Calculated properties

Formula	Symmetry	Method	Remark	Formation energy from the elements [eV/atom]	measured
Nb2Ta2CN3	P3m1	HSE	doubtful: it includes the strain energy of another functional's geometry	-0.92	-
CuIr2	P-3m1	HSE	-	0.09	-
AuSnBi	F-43m	RPA@r2SCAN	-	0.02	-
Hf5Te	C2/m, No. 12	r2SCAN+SOC	doubtful: it includes the strain energy of another functional's geometry	-0.15	-
LaYCo2Ge2Si4	Amm2	GGA-PBEsol	-	-0.72	-
TiAuAl	I4mm, No. 107	r2SCAN-L	-	-0.40	-
NaCl-type ZnSe	-	DFT-LDA	-	-0.41	ZnSe (F-43m): formation enthalpy -160 kJ/mol (298 K, thermochemical tables)
AuAg3	P-6m2, No. 187	MS-PBEl	-	-0.02	-